First-principles data

We ran r2SCAN meta-GGA on TbRu2B2 (space group I4/mmm) and found that its volume is 15 Å³/atom.

When tetragonal Sc3Ru2Al (space group P4/mmm, tetragonal) is calculated with PET-OMat-S (machine-learned potential), the volume is 18 Å³/atom.

We ran r2SCAN meta-GGA on cubic Nb3W (space group Pm-3n, cubic) and found that its volume is 18 Å³/atom.

When rhombohedral SrRhCl6 (space group R-3m, rhombohedral) is calculated with DFT (PBEsol) (remark: doubtful), the volume is 27 Å³/atom.

As measured, unstrained VPt (P4/mmm) has a volume of 14.08 Å³/atom (diffraction). When VPt (space group P4/mmm) (+2% biaxial strain in the (001) plane) is calculated with DFT (PBEsol), the volume is 14 Å³/atom.

When rhombohedral GeBiTe3 (space group R-3, rhombohedral) (uniaxial [1-100] strain of +4.5%) is calculated with rVV10, the volume is 35 Å³/atom.

We ran DFT-LDA on tetragonal Cd5S3Se2 (space group I-4m2, tetragonal) and found that its volume is 25 Å³/atom.

When trigonal TiSiC2 (space group P3m1, trigonal) (uniaxial [0001] strain of -3%) is calculated with OFR2, the volume is 11 Å³/atom.

When tetragonal Ta3VRh4 (space group I4/mmm, tetragonal) is calculated with DFT-LDA, the volume is 15 Å³/atom.

We ran HSE06+D3(BJ) on monoclinic Sb3AsO2S4 (space group Cm, monoclinic) (remark: doubtful: it relaxed to a cell whose proportions differ from the given one's by over 8%) and found that its volume is 20 Å³/atom.

When trigonal SrAl2C2 (space group P-3m1, trigonal) is calculated with DFT (PBEsol), the volume is 14 Å³/atom.

When rhombohedral Sn4Se3Te (space group R-3m, rhombohedral) (+1.5% biaxial strain parallel to (0001)) is calculated with r2SCAN meta-GGA, the volume is 29 Å³/atom.

When hexagonal Be5Ti (space group P6/mmm, hexagonal) is calculated with HSE06 hybrid DFT, the volume is 9 Å³/atom.

When Al2PAs (space group P-4m2) is calculated with GFN1-xTB (tight binding), the volume is 21 Å³/atom.

When orthorhombic Mg2CdSc6Zn3 (space group Cmmm, orthorhombic) is calculated with r2SCAN meta-GGA, the volume is 21 Å³/atom.

We ran DFT-LDA on tetragonal Sc2GaSi2 (space group P4/mbm, tetragonal) and found that its volume is 16 Å³/atom.